Simulation summary

* rutile germanium dioxide [P4₂/mnm]: GW (G₀W₀@PBE) calculated min. direct gap 3.502 eV [lab value: band gap 4.68 eV (rutile, 10 K, optical absorption)]
* ordered Ga₀.₅Al₀.₅As [Pmn2₁]: HSE03 calculated min. direct gap 1.634 eV
* zinc-blende cadmium sulfide: GW (G₀W₀@PBE) calculated min. direct gap 1.951 eV [lab value: band gap 2.4 eV (sphalerite)]
* cubic zinc telluride, +2.4% biaxial strain parallel to (001): BLYP+D3 calculated min. direct gap 0.862 eV [lab value: unstrained ZnTe (F-43m): band gap 2.3 eV (300 K)]